Calculated properties

Calculations on Ag2FBr (Amm2) (at 12 GPa) with AM05 yield a volume of 16.1 Å³/atom.

With GGA-PBEsol, we obtain for VB (Fm-3m) a volume of 9.6 Å³/atom. Experimentally, VB (Cmcm) has a volume of 9.16 Å³/atom (295 K, diffraction).

Calculations on TiGeO4 (Pmmm) (-1% uniaxial strain along [100]) with PET-MAD-S 1.6 (machine-learned potential) yield a volume of 9.8 Å³/atom.

Calculations on ZrSi5C3Ge3 (P3m1) with PET-OMAD-S (machine-learned potential) yield a formation enthalpy of 0.20 eV per atom.

Calculations on VSnTe4 (P2/m) with rev-vdW-DF2 yield a magnetization M of 0.00 μB/atom.

Calculations on wurtzite GaAs (P63mc) with GGA-PBEsol yield a softest optical mode frequency at q = 0 (negative if unstable) of 53.85 cm^-1.

Calculations on In2Ga2AlAs5 (Cm) (+1.5% uniaxial strain along [001]) with MACE-MPA-0 (machine-learned potential) yield a strain energy per atom of 0.714 meV per atom and a σ (uniaxial, tension positive) of 0.623 GPa.

Calculations on Ru2Co2Ni (R3m) with SevenNet-l3i5 (machine-learned potential) yield a softest optical mode frequency at q = 0 (negative if unstable) of 55.70 cm^-1.

With GGA-PBE, we obtain for Cr4Co4Ga7 (I4/mmm) a highest spin magnetic moment among all atomic sites of 3.230 Bohr magnetons.

Calculations on Mg2AgCd (Fm-3m) (+1% uniaxial strain along [111]) with GGA-PBEsol yield an electronic DOS in a window of about ±0.2 eV centered on the Fermi energy of 0.276 states/eV per atom, an average band velocity magnitude at E_F of 12.60 10⁵ m/s, a strain energy per atom of 0.548 meV per atom and a σ (uniaxial, tension positive) of 1.133 GPa.

Calculations on Mg2SSe (R3m) with GGA-PBEsol yield a calculated density of 2.730 g/cm³, an avg. NN distance r_NN of 2.478 angstrom, a length of lattice vector a of 4.092 angstrom, a c-axis lattice parameter of 20.09 angstrom and a ⟨d⟩ from the Mg site to its 4 NNs of 2.509 angstrom.

Calculations on CoNi2Si6 (Immm) with r²SCAN yield an electronic DOS in a window of about ±0.2 eV centered on the Fermi energy of 0.121 states/eV per atom.

With GGA-PBEsol, we obtain for Ga3AlP4 (R3m) a volume of 20.2 Å³/atom.

Calculations on Ta2O5 (Cmmm) (+1.6% uniaxial strain along [010]) with GGA-PBEsol yield a strain energy per atom of 2.815 meV per atom and a σ (uniaxial, tension positive) of 4.178 GPa.

Calculations on HfSnS2Se2 (P2/m) with PBE+D3(BJ) yield a length of lattice vector a of 5.929 angstrom, a cell length b of 3.694 angstrom, a c-axis lattice parameter of 6.555 angstrom, a calculated density of 6.015 g/cm³, an avg. NN distance r_NN of 2.612 angstrom and an angle between the a and c axes of the conventional cell of 93.24 deg.

With GFN1-xTB (tight binding), we obtain for MoSSe (Cm) (at 2 GPa) (remark: doubtful: it relaxed to a cell whose proportions differ from the given one's by over 8%) a volume of 18.3 Å³/atom.